Simulation summary

Q: What does DFT-PBEsol give for orthorhombic La5PAs4 (Immm)?
A: The average DOS within approximately ±0.2 eV of the Fermi level is 0.118 states/eV per atom, the Voigt–Reuss–Hill shear modulus is 42.78 GPa, the modulus of elasticity (Hill average) is 107.2 GPa, the Voigt-Reuss-Hill Poisson ratio ν_VRH is 0.253, the polycrystalline longitudinal elastic wave velocity vl is 4.626 km s⁻¹ and the speed of sound (shear waves, polycrystal) is 2.659 km s⁻¹.

Q: What does HSE12s give for a 2D sheet of rhombohedral PtSe2 (platinum diselenide) (R-3m) (number of layers: 1)?
A: The theoretical band gap is 1.89 eV.
Measurements on PtSe2 (1T monolayer, P-3m1) find a band gap of 2.0 eV (monolayer, film, 77 K, scanning tunnelling spectroscopy).

Task: estimate the hybrid DFT (HSE06) result for LaScP2 (R-3m).
Answer: theoretical band gap 0.00 eV

Task: estimate the PET-OMat-S (machine-learned potential) result for a neutral Cd antisite on the Te site (site 3 of 3) in triclinic Pb2Cd6Se5Te3 (P1) (32-atom cell, chemical potentials of the pure elements).
Answer: energy of formation 2.23 eV

Q: What does PET-OMAD-S+D3(BJ) (machine-learned potential) give for a neutral W vacancy (next to 2 S and 4 Se) in WSSe (Pm) (24-atom cell, from the pure elements)?
A: The energy of formation is 4.96 eV.

Q: What does DFT (r2SCAN) give for a neutral La interstitial in LaNiO6At (P312) (27-atom cell)?
A: The greatest distance moved by any host atom is 0.469 angstrom.

Q: What does HISS give for the (100) surface plane of tetragonal Ta4FeCo (I422) (12.1 Å thin film)?
A: The theoretical band gap is 0.00 eV.

Task: estimate the DFT-PBEsol result for a neutral N vacancy (site 2 of 3) in Al2B4N5As (R3) (48-atom cell, from the pure elements).
Answer: energy of formation 4.77 eV

Task: estimate the MS-PBEl result for Ir6Zn5Ge (Cmmm).
Answer: average DOS within approximately ±0.4 eV of the Fermi level 0.517 states/eV per atom

Task: estimate the BLYP result for the (110) surface of Hf2AgCu (P4mm) (14.1 Å film).
Answer: theoretical band gap 0.00 eV

Task: estimate the hybrid DFT (HSE06) result for a Na atom occupying a Zr lattice site in hexagonal Sc3Zr (P-6m2) (site fraction 1/9).
Answer: average DOS within approximately ±0.4 eV of the Fermi level 1.209 states/eV per atom

Task: estimate the BEEF-vdW result for the (100) surface plane of orthorhombic CaYIr2Ga (Imm2) (10.1 Å thin film).
Answer: WF 3.56 eV

Task: estimate the DFT-PBEsol result for TaMoFe4 (P-3m1) (remark: doubtful).
Answer: average volume per atom 12.0 A^3/atom

Q: What does r2SCAN+D3(BJ) give for a neutral H interstitial in trigonal HfSnS2Te2 (P-3m1) (supercell of 24 atoms)?
A: The average DOS within approximately ±0.4 eV of the Fermi level is 0.222 states/eV per atom.

Q: What does PET-OMat-S (machine-learned potential) give for a Pb atom occupying an In lattice site in rhombohedral Cu17In2 (R-3m) (site fraction 1/4)?
A: The energy of substitution is 0.43 eV.

Task: estimate the DFT-PBEsol result for Co4Pt5Ni4 (I4/m).
Answer: E_f -0.04 eV/atom